Calculated properties

Within rev-vdW-DF2, HfSnPt2S8 (space group P2/m) is found to have a density of 6.348 g/cm³, a mean NN distance of 2.441 angstrom, a unit cell dimension a of 8.217 angstrom, a unit-cell edge length b of 3.621 angstrom, a lattice constant c of 8.327 angstrom and a β (conventional cell) of 94.84 degrees.
RbMnSb (space group P4/nmm) was studied in GGA-PBEsol (remark: not the ground state), where its D(E) averaged from about 0.2 eV below to about 0.2 eV above EF equals 0.712 states/eV per atom, its near-EF spin polarization equals -18.78 %, its largest on-site spin moment equals 3.764 μ_B, its MAE per unit volume (positive for easy-axis anisotropy) equals 0.321 MJ/m³ and its M_orb for the most magnetic atomic species equals 0.052 μ_B. In experiments on RbMnSb (P4/nmm), the ordered moment is 4.22 μB (for Mn, at 9.9 K, by neutron diffraction).
RuCo2NiAl2 (space group P3m1) was studied in LDA (remark: doubtful), where its cell volume per atom equals 11.3 A^3/atom.
MgCu2F12 (space group P-4m2) (at 1 GPa) was studied in PBE0, where its calculated smallest direct gap equals 2.308 eV.
BaLi4As2 (space group R-3m) (on the lattice of BaLi4Sb2) was studied in HSE, where its mean NN distance equals 2.866 angstrom and its average distance from the As site to its 7 nearest neighbors equals 2.877 angstrom.
Within WC, thortveitite (Sc2Si2O7) (space group C2/m) (at 10 GPa) is found to have a calculated smallest direct gap of 4.792 eV.
V2Cu3Ni3 (space group Pmmm) (+1.2% uniaxial strain along [010]) was studied in TASK, where its calculated E_gap equals 0.00 eV.
Hg2BiSbO6 (space group R-3) was studied in mBJ, where its E_onset (α = 10 μm⁻¹) equals 2.962 eV, its R at 589 nm equals 16.26 %, its n at 589 nm equals 2.352, its absorption index k at 589 nm equals 0.000, its n at 193 nm equals 1.969 and its absorption index k at 193 nm equals 0.948.
Cr2GaC MAX phase (space group P63/mmc) was studied in r²SCAN, where its D(E) averaged from about 0.2 eV below to about 0.2 eV above EF equals 0.722 states/eV per atom.
CaPd3Ge (space group Imma) was studied in HSE (remark: doubtful: it relaxed to a cell whose proportions differ from the given one's by over 8%), where its calculated E_gap equals 0.00 eV.
W2VCo2Si4 (space group P3m1) was studied in r²SCAN, where its cell volume per atom equals 14.4 A^3/atom.
Within HSE, Rb2SeCl4Br2 (space group I4/mmm) (on the lattice of Rb2SCl4Br2) is found to have a CBM effective mass of 0.49 mₑ.
Within HSE, Ge3PbC6 (space group R3m) (remark: doubtful: it includes the strain energy of another functional's geometry) is found to have a heat of formation of 0.92 eV per atom.
Fe6ZrGe4 (space group R-3m) (spins parallel) was studied in LDA, where its magnetic moment equals 0.83 μB/atom.
Within PBE+U, CaFe3O4 (space group R-3c) is found to have a largest on-site spin moment of 3.730 μ_B.
CdHg3Zn4Se8 (space group P3m1) (+1.6% biaxial strain in the (10-10) plane, other dimensions held) was studied in HSE, where its calculated smallest direct gap equals 0.591 eV, its elastic strain energy equals 5.158 meV per atom and its mean in-plane stress (negative in compression) equals 1.906 GPa.